Within HSE06, orthorhombic BaVN2 in Cmce, orthorhombic is found to have a calculated VBM–CBM gap of 1.2 eV. C15 HfW2 was studied in r2SCAN, where its calculated VBM–CBM gap equals 0.0 eV. Within r2SCAN, Sc4HfN4 in I4/m is found to have a calculated VBM–CBM gap of 0.0 eV. Within HSE06, dehydroxylated pyrophyllite (Al2Si4O11) in P-1 is found to have a calculated VBM–CBM gap of 6.1 eV. tetragonal LaMg2H7 in P4_12_12, tetragonal was studied in r2SCAN, where its calculated VBM–CBM gap equals 3.0 eV. LiMgAs in P4/nmm was studied in HSE06, where its calculated VBM–CBM gap equals 1.9 eV. monoclinic SbAs3Te6 in P2_1/m, monoclinic was studied in HSE06, where its calculated VBM–CBM gap equals 0.7 eV. Cd2MnTe3 in P3m1 was studied in r2SCAN, where its calculated VBM–CBM gap equals 1.6 eV. Within r²SCAN+rVV10, paracostibite cobalt sulfoantimonide is found to have a calculated VBM–CBM gap of 0.6 eV. Measurements on it find a band gap of 0.62 eV (single crystal, 10 K, absorption edge in optical conductivity). Within G0W0 with spin-orbit coupling, monoclinic Sc4Ga2O9 in P2_1/c, monoclinic is found to have a calculated VBM–CBM gap of 6.1 eV. orthorhombic Cu2SnSeS2 in Cmc2_1, orthorhombic was studied in HSE06, where its calculated VBM–CBM gap equals 0.6 eV. Within HSE06, orthorhombic RbGe3As3 in Pnma, orthorhombic is found to have a calculated VBM–CBM gap of 1.2 eV. Within HSE06, Hf3GeO8 in I-42m is found to have a calculated VBM–CBM gap of 6.4 eV. Within optB86b-vdW, tetragonal AuGaI4 in I-4, tetragonal is found to have a calculated VBM–CBM gap of 1.6 eV. cubic Sr4Al6O12S in I-43m, cubic was studied in r2SCAN, where its calculated VBM–CBM gap equals 3.8 eV. BaBe2P2 in I4/mmm was studied in HSE06, where its calculated VBM–CBM gap equals 0.8 eV. Within HSE06, ScV3O9 in C2/c is found to have a calculated VBM–CBM gap of 4.1 eV. Within HSE06, rhombohedral ordered In0.5Ga0.5As0.5P0.5 in R3m, rhombohedral is found to have a calculated VBM–CBM gap of 0.7 eV. Within HSE06, monoclinic LiCuO2 in C2/m, monoclinic is found to have a calculated VBM–CBM gap of 2.3 eV. trigonal LaIr2O6 in P-31m, trigonal was studied in r2SCAN, where its calculated VBM–CBM gap equals 0.3 eV. Within HSE06, Ag3SbS3 in P21/c is found to have a calculated VBM–CBM gap of 2.5 eV. In the lab, Ag3SbS3 (pyrargyrite, R3c) shows a band gap of 1.8 eV. Within r²SCANh, tetragonal Zr3GeO8 in I-42m, tetragonal is found to have a calculated VBM–CBM gap of 5.5 eV. RaSrNI in R-3m was studied in HSE06, where its calculated VBM–CBM gap equals 2.0 eV. Within HSE06, o-phosphoric anhydride is found to have a calculated VBM–CBM gap of 7.6 eV. Measurements on P2O5 (amorphous) find an optical gap of 8.6 eV (UV absorption edge). Cs2HgSe2 in Pbam was studied in HSE06, where its calculated VBM–CBM gap equals 2.9 eV. Measurements on it find an optical gap of 2.9 eV (powder, diffuse reflectance onset). orthorhombic Ca2CdP2 in Cmc2_1, orthorhombic was studied in HSE06, where its calculated VBM–CBM gap equals 2.0 eV. Experiment gives it an optical gap of 1.98 eV (at an unstated temperature, by optical measurements). cubic BaSrMgTeO6 in F-43m, cubic was studied in r2SCAN, where its calculated VBM–CBM gap equals 3.2 eV. rhombohedral MnGe2Se4 in R-3m, rhombohedral was studied in HSE06, where its calculated VBM–CBM gap equals 0.0 eV. Within r2SCAN, trigonal SrRu2O6 in P-31m, trigonal is found to have a calculated VBM–CBM gap of 1.0 eV. As measured, SrRu2O6 (P-31m) has a band gap of 0.4 eV (single crystal, 10 K, Ru L3 RIXS). MoIr7 in Fm-3m was studied in r2SCAN, where its calculated VBM–CBM gap equals 0.0 eV. Within HSE06, rhombohedral MgGeF6 (magnesium hexafluorogermanate) in R-3, rhombohedral is found to have a calculated VBM–CBM gap of 8.7 eV. AcBi3S6 in P21/m was studied in HSE06 with spin-orbit coupling, where its calculated VBM–CBM gap equals 1.2 eV.